r²SCAN+D3 run on RbSc(SeO3)2 (#186) finished: calculated band-gap energy = 4.7 eV [lab value: optical gap = 4.9 eV (298 K, UV-vis diffuse reflectance)]
r²SCANh run on KInSe2 (#15), based on the r²SCAN-rVV10 crystal structure finished: calculated minimum direct band gap = 2.64 eV [lab value: KInSe2 (C2/c): band gap = 2.71 eV (film, UV/visible spectroscopy)]
OFR2 run on MnPd (Pm-3m) finished: spin moment per Mn atom = 3.83 μB [lab value: MnPd (P4/mmm): ordered moment = 4.4 μB (for Mn, neutron diffraction)]
HSE06 hybrid DFT run on perovskite PrScO3, r2SCAN-optimized structure (remark: 4f levels left out) finished: calculated band-gap energy = 6.0 eV [lab value: band gap = 4.74 eV]
HSE06 hybrid DFT run on La3CuGeSe7 (#173) finished: formation energy = -1.6 eV per atom
HSEsol run on Yb2CdS4 thiospinel finished: spin moment per Yb atom = 0.98 μB
HSE06 with spin-orbit coupling run on PdSe (#135), r2SCAN-optimized structure finished: calculated minimum direct band gap = 0.99 eV
SCAN run on NaCl-type CaSe (remark: without LO-TO splitting) finished: highest-frequency Γ mode without LO–TO splitting = 181 cm⁻¹ [lab value: highest zone-centre phonon = 168 cm⁻¹ (single crystal, infrared reflection)]
r2SCAN meta-GGA run on beta-SrCN2 finished: energy of cohesion = 5.73 eV per atom
rVV10 run on tetragonal CsO2 finished: lattice parameter a = 4.346 angstrom, cell length c = 7.225 angstrom [lab value: a = 6.25 Å (C11, CaC2 type, face-centred tetragonal cell)]
optB86b-vdW run on cristobalite-type BPO4 finished: formation energy = -2.4 eV per atom
PBEsol with ACBN0's U's run on perovskite BaZrS3, based on the r²SCAN-rVV10 crystal structure finished: calculated band-gap energy = 1.8 eV [lab value: band gap = 1.85 eV (distorted perovskite, ceramic, optical measurement)]
revPBE+D3 run on BaGa2Ge2O8 (#14) finished: V/N = 16 Å^3/atom [lab value: volume = 15.61 Å³/atom (diffraction)]
HSEsol run on CaNb2O6 (#60) finished: lattice parameter a = 14.889 angstrom, b lattice parameter = 5.722 angstrom, cell length c = 5.166 angstrom [lab value: a = 14.926, b = 5.752, c = 5.204 Å (diffraction, on the paper's own axes)]
BEEF-vdW run on chalcopyrite AgInS2 (I-42d) finished: lattice parameter a = 6.009 angstrom, cell length c = 11.501 angstrom [lab value: a = 5.828, c = 11.19 Å (chalcopyrite, 298 K, low-temperature form)]
QSGW run on rock salt SrSe (#225), based on the r²SCAN-rVV10 crystal structure finished: calculated minimum direct band gap = 5.28 eV [lab value: smallest direct gap = 4.47 eV (NaCl type, single crystal, 2 K, direct gap at X point)]
r²SCAN0 run on FeOCl (Pmmn) finished: polycrystalline shear modulus G = 21.9 GPa, isotropic Young's modulus = 53.8 GPa, isotropic Poisson's ratio = 0.229, elastic stiffness c11 = 165 GPa, elastic stiffness c12 = 55.6 GPa, elastic stiffness c13 = 5.9 GPa
optB86b-vdW run on CoBr2 (#164) finished: compression modulus = 25 GPa [lab value: bulk modulus = 24.9 GPa]
DFT-LDA run on half-Heusler MnIrSn finished: formation energy = 0.1 eV per atom
HSE06+D3 run on Cs2SO4 (Pnma) (remark: the highest polar mode's) finished: zone-center TO phonon frequency = 1169 cm⁻¹
r²SCAN0 run on alpha-Sr3(PO4)2 finished: lattice parameter a = 5.366 angstrom, cell length c = 19.713 angstrom [lab value: a = 5.378, c = 19.754 Å (diffraction)]
PBE0 run on LuFe2O4 (#166) finished: spin moment per Fe atom = 3.69 μB
PBE0 run on Li2B4O7 (I41cd) finished: elastic stiffness c33 = 41.8 GPa, elastic stiffness c44 = 57.9 GPa, elastic stiffness c66 = 58.9 GPa [lab value: C33 = 55.4 GPa (tetragonal), C44 = 58.5 GPa (tetragonal (4mm), single crystal), C66 = 46.4 GPa (tetragonal)]
revPBE+D3 run on 1T-ZrS2 (#164) (remark: the highest of several in any direction) finished: LO phonon frequency at Γ = 351 cm⁻¹